Simulation summary

rhombohedral SnBaK₂I₆ [R3], Ca_K (site 1 of 2), substituted fraction x = 1/6
functional: r2SCAN
calculated largest gap near EF: 1.641 eV
calculated E_gap (HOMO-LUMO): 1.345 eV

trigonal SrLi₂Se₂ [P3̄m1], neutral Srᵢ, 30-atom supercell
functional: PBEsol0
calculated largest gap near EF: 3.574 eV
calculated E_gap (HOMO-LUMO): 0.000 eV

TiGeO4 [Cmmm], neutral H interstitial, 24-atom cell
functional: HSE06
remark: doubtful: a hybrid seldom loses a moment, so this one has probably kept a false state from its start
calculated largest gap near EF: 2.843 eV
calculated E_gap (HOMO-LUMO): 0.000 eV
net spin magnetisation per cell: 0.000 μ_B
largest local spin magnetic moment μ_spin: 0.000 μ_B

orthorhombic AlGa₂N₃ [C222₁]
functional: HSE06
calculated largest gap near EF: 3.809 eV
calculated E_gap (HOMO-LUMO): 3.809 eV
observed: AlGa2N3 (alloy, P63mc): band gap 4.09 eV (film, photoluminescence peak)